Experiment gives unstrained Ag2CO3 (monoclinic, P21/m) a band gap of 2.5 eV.
Q: What does HSE06@PBE give for monoclinic silver carbonate (-0.8% [010] uniaxial strain)?
A: The theoretical band gap is 1.80 eV.

Task: estimate the DFT (LDA) result for HfSSe (P3m1) (remark: doubtful: it includes the strain energy of another functional's geometry).
Answer: energy of formation -1.51 eV/atom

Q: What does DFT (r2SCAN) give for ordered In0.5Al0.5BN2 (Pm) (ε_biax = +3% in the (010) plane)?
A: The energy relative to the unstrained cell is 24.83 meV/atom and the mean in-plane stress, positive in tension is 12.51 GPa.

Task: estimate the DFT-PBE result for strontium stannate (Imma).
Answer: energy of formation -2.22 eV/atom

When unstrained YAlO3 (Pnma) is measured, the size of the birefringence is 0.017 (single crystal, at 589 nm). When unstrained YAlO3 (orthorhombic distorted perovskite (Pbnm), Pnma) is measured, the electronic permittivity is 3.677 (single crystal, along a, 300 K, spectroscopic ellipsometry). When unstrained YAlO3 (orthorhombic, Pnma) is measured, the refractive index is 1.938 (single crystal, at 589 nm, birefringent).
Task: estimate the DFT-PBE result for yttrium orthoaluminate (R-3c) (ε_biax = +1.5% in the (0001) plane).
Answer: lowest optical phonon at the zone centre (negative if imaginary) 52.58 cm⁻¹, mean electronic relative permittivity 4.252, long-wavelength refractive index (mean over directions) 2.062 and birefringence (extraordinary less ordinary index) -0.056

Q: What does DFT-PBE give for BiTaO4 (Cmc21) (-0.75% uniaxial strain along [100])?
A: The longest distance from O to its first shell of neighbours is 2.389 Å and the mean transverse strain is 0.330 %.

Q: What does RPBE give for NiAs-type molybdenum mononitride (P6_3/mmc) (+4.5% [11-20] uniaxial strain)?
A: The density of states within about 0.2 eV of the Fermi level is 0.489 states/eV per atom and the mean Fermi velocity is 6.586 10⁵ m/s.

Task: estimate the MACE-MPA-0 (machine-learned potential) result for TiMoS3 (P2_1/m).
Answer: volume 17.0 Å³/atom

Q: What does PBE+D3(BJ) give for ordered ZnS0.6Se0.4 (R3m)?
A: The theoretical smallest direct gap is 1.868 eV.

In experiments on InN (P63mc), the volume is 15.39 Å³/atom (diffraction).
Q: What does PBEsol+D3(BJ) give for wurtzite indium nitride?
A: The volume is 15.1 Å³/atom.

Q: What does SevenNet-0 (machine-learned potential) give for PbLa2Cu2O6 (I4/mmm)?
A: The bulk modulus is 128 GPa.

Task: estimate the PBEsol+D3 result for magnesium metasilicate (R32).
Answer: mean electron mass 0.36 m_e

Experiment gives unstrained ScN (Fm-3m) a Debye temperature of 721 K.
Task: estimate the DFT-PBEsol result for scandium nitride (Fm-3m) (lattice fixed to that of TiN).
Answer: Poisson's ratio (Hill average) 0.259, longitudinal speed of sound in a polycrystal 11.98 km/s, transverse speed of sound in a polycrystal 6.829 km/s and elastic Debye temperature 1074 K

Q: What does DFT (LDA) give for YScSi2O7 (C2) (ε_biax = -1.5% in the (001) plane)?
A: The mean electron mass is 1.88 m_e.

Task: estimate the DFT-PBEsol result for CsAu3O2 (P-3m1).
Answer: mean electron mass 0.78 m_e

Q: What does DFT-PBE give for Mg7IrCo4 (Cm)?
A: The theoretical gap between filled and empty bands at the mesh's k-points, which can be wider than the band gap (0 if under 0.1 eV) is 0.00 eV.

Task: estimate the ADP (force field) result for hexagonal close-packed nickel (ε_biax = -0.8% in the (11-20) plane).
Answer: lowest optical phonon at the zone centre (negative if imaginary) 141.7 cm⁻¹

Task: estimate the DFT-PBE result for NdFe4C (Pnma).
Answer: lattice constant a 5.512 Å, lattice constant b 5.089 Å and lattice constant c 11.15 Å

Q: What does DFT (r2SCAN) give for Fe2CoPd2 (I4mm)?
A: The net moment is 1.78 μB/atom.

Task: estimate the DFT (r2SCAN) result for CsSnClIBr (P4/mmm) (+1.2% [100] uniaxial strain).
Answer: hole mass (harmonic mean over directions) 0.052 m_e and uniaxial stress, positive in tension 0.512 GPa

Task: estimate the DFT-PBE result for ordered Mg0.8Zn0.2O (R-3m) (ε_biax = -1.5% in the (10-10) plane).
Answer: hole mass (harmonic mean over directions) 1.294 m_e, energy relative to the unstrained cell 4.767 meV/atom and mean in-plane stress, positive in tension -5.381 GPa

Task: estimate the DFT-PBE result for LaMnP (P63/mmc).
Answer: largest spin moment on one atom 3.040 μB

Task: estimate the r2SCAN+rVV10 result for MgSnSeTe (P-6m2) (under an applied pressure of 1.5 GPa).
Answer: change in volume -4.673 %

Task: estimate the PET-OMAD-S (machine-learned potential) result for GaAl2N3 (Cm) (Cm ordered phase, 50% dissimilar pairs).
Answer: energy of formation -1.20 eV/atom

Task: estimate the DFT (r2SCAN) result for KScHf2O6 (P4/mmm).
Answer: energy of formation -3.30 eV/atom

Q: What does TPSS give for platinum diphosphide (C2/c) (remark: doubtful: it includes the strain energy of another functional's geometry)?
A: The energy of formation is -0.51 eV/atom.

As measured, unstrained TlGaSe2 (C2/c) has a density of 6.34 g/cm³ (single crystal, 293 K).
Q: What does DFT-PBE give for thallium gallium diselenide (I222) (+3% [010] uniaxial strain)?
A: The lattice constant a is 6.773 Å, the lattice constant b is 8.152 Å, the lattice constant c is 8.086 Å, the density is 6.427 g/cm³, the mean distance to the nearest neighbour is 2.725 Å and the shortest distance from Ga to its first shell of neighbours is 2.469 Å.

Q: What does MACE-MPA-0 (machine-learned potential) give for AgCu3OS (R3m) (remark: doubtful: it relaxed to a cell whose proportions differ from the given one's by over 8%; without LO-TO splitting)?
A: The top optical phonon is 497 cm-1.

Q: What does GLLB-SC give for ordered CuGa0.5Al0.5Se2 (I-4) (+1.5% [100] uniaxial strain)?
A: The hole mass (harmonic mean over directions) is 0.309 m_e.

Q: What does vdW-DF-cx give for GaAlNSb (P3m1) (on the lattice of GaAlNAs)?
A: The density of states within about 0.2 eV of the Fermi level is 0.309 states/eV per atom and the mean Fermi velocity is 5.173 10⁵ m/s.

Q: What does revTPSS give for WNbSi2 (R-3m)?
A: The density of states within about 0.2 eV of the Fermi level is 0.746 states/eV per atom and the mean Fermi velocity is 4.744 10⁵ m/s.

Task: estimate the CHGNet 0.3.0 (machine-learned potential) result for NaLaTiTaO6 (F-43m) (remark: without LO-TO splitting).
Answer: top optical phonon 668 cm-1